Nb1 Rb1 S3 [Cmc2_1] by r2SCAN with the gap of HSE06, with independent particles => extinction coefficient κ of the film at a wavelength of 365 nm 0.87, film refractive index at 365 nm 2.84
Cu2 Hg1 S3 Se1 Si1 [Cm] by r2SCAN => elastic shear modulus 29 GPa, tensile modulus 77 GPa
LuNbN2 [Pnma] by HSE06 => theoretical band gap Eg 0.00 eV
La1 O4 Y1 [P2_1/m] by r2SCAN0 => εs 9.0
S4 Sn1 Tl2 Zn1 [I-42m] by HSE06 with spin-orbit coupling where it matters, at 300 K => HSE06 electron DOS mass 0.39 m_e
Sr4PdO6 [R-3c] by r2SCAN => lattice thermal conductivity κa at 300 K from r2SCAN BTE calculations 3.45 W/m·K, b-axis κl at T = 300 K obtained by solving the BTE with the r²SCAN functional 3.45 W/m·K, lattice contribution to the c-axis thermal conductivity at 300 K from Boltzmann transport theory at the r2SCAN level 4.46 W/m·K, κ-weighted median phonon MFP (r2SCAN, BTE, 300 K) 20.5 nm, direction-averaged phonon thermal conductivity of the isotopically pure crystal at 300 K from the Boltzmann transport equation with r2SCAN 3.80 W/m·K, Γ_4ph/Γ_total of heat-carrying phonons at 300 K (r2SCAN, BTE) 5.3 %
Ca6 O8 Ti1 [Fm-3m] by r2SCAN => ε∞ (r2SCAN) 3.59
Hg2CdTeSe2 [Cmc21] by r2SCAN+rVV10 => elastic shear modulus 13 GPa, tensile modulus 35 GPa
Al1 Zr8 [I4/mmm] by r2SCAN => ΔHf -0.09 eV per atom
Ga2Te5 [I4/m] by DD-RSH-CAM with spin-orbit coupling => theoretical band gap Eg 1.48 eV [lab value: Ga2Te5 (I4/m): smallest direct gap 1.36 eV (film, optical absorption corrected for scattering)]
Ba3Lu4O9 [R3] by a photodiode's simulation (drift-diffusion, with HSE06's gap and AMSET on r2SCAN's bands) => product of 3 dB bandwidth and QE 0.00 GHz, QE at 355 nm 0.00 %
Al1 Cu1 Hg2 Te4 [Pmn2_1] by HSE06 => theoretical direct gap Eg^dir 1.01 eV, theoretical SOC-corrected band gap 0.76 eV, volumetric mass density 6.66 g/cm³, ΔE vs. competing phases 11 meV/atom
O4 Se1 Te1 [Ima2] by HSE06 => theoretical band gap Eg 4.30 eV
CuZn2GaTe4 [I-42m] by strained cells' levels (r2SCAN, without spin-orbit coupling) => deformation potential constant E1 for electrons 5.1 eV
O6 Sc1 Y3 [Ia-3] by r2SCAN => lattice thermal conductivity κa at 300 K from r2SCAN BTE calculations 8.89 W/m·K, b-axis κl at T = 300 K obtained by solving the BTE with the r²SCAN functional 8.89 W/m·K, lattice contribution to the c-axis thermal conductivity at 300 K from Boltzmann transport theory at the r2SCAN level 8.89 W/m·K, κ-weighted median phonon MFP (r2SCAN, BTE, 300 K) 70.6 nm, direction-averaged phonon thermal conductivity of the isotopically pure crystal at 300 K from the Boltzmann transport equation with r2SCAN 8.90 W/m·K, Γ_4ph/Γ_total of heat-carrying phonons at 300 K (r2SCAN, BTE) 1.9 %
YCu2ScTe4 [P3m1] by r2SCAN+rVV10 => ΔHf -0.96 eV per atom
Au1 Hf2(107) surface [I4/mmm] by r2SCAN => vacuum work function 3.97 eV
Li1 Os1 Sc2 [Fm-3m] by r2SCAN => vF (rms) 4.22 10⁵ m/s, ωp,a 4.36 eV, ħω_p,b 4.36 eV, Drude plasma frequency for E ∥ c 4.36 eV
Cd4 O5 Zn1 [I-4] by r2SCAN => κL along the highest-κ direction at 300 K (r2SCAN, BTE) 8.01 W/m·K
Cu1 Pr2 Rh2(131) surface [Cmce] by r2SCAN => vacuum work function 3.22 eV
As2 Zn1 [P2_1/c] by r2SCAN+rVV10 => ΔHf -0.20 eV per atom [lab value: formation enthalpy -10 kcal/mol (298 K)]
ZrGe [Pnma] by r2SCAN => elastic shear modulus 75 GPa, tensile modulus 190 GPa
N1 Sc2 [R-3m] by r2SCAN, for the best-conducting or the mean polarisation (remark: above a zero of ε1 at 2.45 eV that is too damped to count) => lowest plasmon energy ħω_p (highest-conductivity or averaged polarization) 12.59 eV
O12 U1 Y6 [R-3] by HSE06 => theoretical direct gap Eg^dir 4.00 eV, volumetric mass density 6.02 g/cm³, ΔE vs. competing phases -36 meV/atom